Calculated properties

Crystal & Symmetry & Case & Method & Remark & Result & measured \\
\hline
NaO & Cmce & - & PBEsol & - & lowest optical phonon at the zone centre (negative if imaginary) 124.9 cm⁻¹; mean electronic relative permittivity 2.469; long-wavelength refractive index (mean over directions) 1.571 & - \\
TaCo2Al & P4/mmm & - & MGGAC & - & density of states within about 0.2 eV of the Fermi level 0.635 states/eV per atom; mean Fermi velocity 4.212 10⁵ m/s & - \\
Co3Pt & Pm-3m & - & rev-vdW-DF2+SOC & - & density of states within about 0.4 eV of the Fermi level 1.227 states/eV per atom; largest spin moment on one atom 1.662 μB; largest orbital moment on one atom, in size 0.076 μB & - \\
Rb$_{4}$MgP$_{2}$ & R$\bar{3}$m & - & HISS & - & calculated band gap 1.24 eV & - \\
ilmenite-type ZnTiO$_{3}$ & - & under uniaxial strain of +1.5% in the [0001] direction & PBEsol & - & volume 10.3 Å³/atom & - \\
2H-WS2 & P63/mmc & - & rVV10 & - & mean lattice thermal conductivity at 300 K 105.2 W/(m K); lattice thermal conductivity across the c axis at 300 K 156.1 W/(m K); mean lattice thermal conductivity at 300 K with a single isotope of each element 141.1 W/(m K) & thermal conductivity 53 W/(m K) (bilayer), thermal conductivity 124 W/(m K) (in the basal plane, 295 K) \\
Ca$_{3}$Ag$_{2}$ & P$\bar{3}$m1 & - & PBEsol & - & resistivity times mean free path, ρλ (in the basal plane) 16.35 10⁻¹⁶ Ω m²; resistivity times mean free path, ρλ (along c) 14.96 10⁻¹⁶ Ω m²; Poisson's ratio (Hill average) 0.340; longitudinal speed of sound in a polycrystal 3.488 km/s; transverse speed of sound in a polycrystal 1.716 km/s; elastic Debye temperature 187.4 K & - \\
Ta$_{3}$Mo$_{2}$ & R$\bar{3}$m & - & HISS & - & bulk modulus 243 GPa & - \\
TlPF$_{6}$ & R$\bar{3}$m & under biaxial strain of +0.8% in the (0001) plane & PBEsol & - & calculated smallest direct gap 6.157 eV & - \\
GaAl2SbAs2 & Imm2 & - & LDA & - & electron effective mass 0.34 m_e & - \\
VPb$_{2}$I$_{6}$ & C2/m & - & rVV10 & - & formation energy -0.90 eV/atom & - \\
HfSnGe$_{2}$O$_{8}$ & Cmmm & - & PET-OMAD-S (machine-learned potential) & - & volume 10.9 Å³/atom & - \\
F & I4/m & pressure: 0.5 GPa & rVV10 & - & lowest optical phonon at the zone centre (negative if imaginary) -73.85 cm⁻¹ & - \\
Mg$_{3}$AlGaSe$_{6}$ & R3m & - & PBEsol & doubtful: the gap is so narrow that the bands may be inverted & hole mass (harmonic mean over directions) 0.329 m_e & - \\
Sr$_{4}$CdS$_{5}$ & I4/mmm & - & HSE06 & - & lowest optical phonon at the zone centre (negative if imaginary) -93.72 cm⁻¹ & - \\
RbGeSbBr$_{6}$ & P312 & under uniaxial strain of +1% in the [0001] direction & SevenNet-l3i5 (machine-learned potential) & - & energy relative to the unstrained cell 0.087 meV/atom; uniaxial stress, positive in tension 0.066 GPa & - \\
double perovskite MgLa$_{2}$GeO$_{6}$ & - & pressure: 5 GPa & HSE06 & - & lattice constant a 5.463 Å; lattice constant c 13.17 Å; density 6.889 g/cm³; mean distance to the nearest neighbour 1.999 Å; shortest distance from La to its first shell of neighbours 2.416 Å; longest distance from La to its first shell of neighbours 2.416 Å & - \\
CuIn$_{5}$S$_{4}$Se$_{4}$ & P$\bar{4}$2m & - & EV93 & doubtful & mean electronic relative permittivity 6.860; long-wavelength refractive index (mean over directions) 2.619 & - \\
Cs2SnHgCl6 & R-3 & - & TASK & doubtful & electron effective mass 0.24 m_e & - \\
CsKAuP & P21/m & at 2 GPa & r²SCAN & doubtful & mean electronic relative permittivity 6.565; long-wavelength refractive index (mean over directions) 2.562 & - \\
SrTa$_{2}$Si$_{2}$C & P4/mmm & - & SOGGA11 & without LO-TO splitting & highest zone-center phonon 627 cm-1 & - \\
full-Heusler MnRh$_{2}$Ge & - & - & HSE06 & without LO-TO splitting & highest zone-center phonon 255 cm-1 & - \\
ScRuRh$_{2}$B & P4/mmm & - & OFR2 & - & calculated band gap 0.00 eV & - \\
Ba$_{2}$Mg$_{3}$Si & R$\bar{3}$m & - & PBEsol & - & resistivity times mean free path, ρλ (in the basal plane) 28.09 10⁻¹⁶ Ω m²; resistivity times mean free path, ρλ (along c) 12.64 10⁻¹⁶ Ω m²; Poisson's ratio (Hill average) 0.244; longitudinal speed of sound in a polycrystal 3.957 km/s; transverse speed of sound in a polycrystal 2.303 km/s; elastic Debye temperature 249.7 K & - \\
CdIn$_{4}$P$_{4}$Se & R3m & - & MACE-MPA-0 (machine-learned potential) & without LO-TO splitting & highest zone-center phonon 319 cm-1 & - \\
CrGa$_{2}$S$_{4}$ & P$\bar{3}$m1 & ε$_{biax}$ = +1.5% in the (0001) plane, all other strains zero & rVV10 & without LO-TO splitting & highest zone-center phonon 335 cm-1 & - \\
Zn$_{5}$Pb & R32 & - & SevenNet-0 (machine-learned potential) & without LO-TO splitting & highest zone-center phonon 159 cm-1 & - \\
MgCdZn$_{2}$O$_{4}$ & R3m & - & r²SCAN & - & volume 12.8 Å³/atom & - \\
Sc3Os3Ge2Si & P-62m & - & SCAN & - & density of states within about 0.2 eV of the Fermi level 0.191 states/eV per atom & - \\
GeSi6C & R3m & +1.6% uniaxial strain along [1-100] & PET-OMat-S (machine-learned potential) & - & energy relative to the unstrained cell 1.975 meV/atom; uniaxial stress, positive in tension 2.205 GPa & - \\
VHfS$_{3}$Se & P3m1 & - & r²SCAN+rVV10 & - & formation energy -1.39 eV/atom & - \\
SiGe$_{7}$ & Pmm2 & - & r²SCAN & - & volume 22.4 Å³/atom & - \\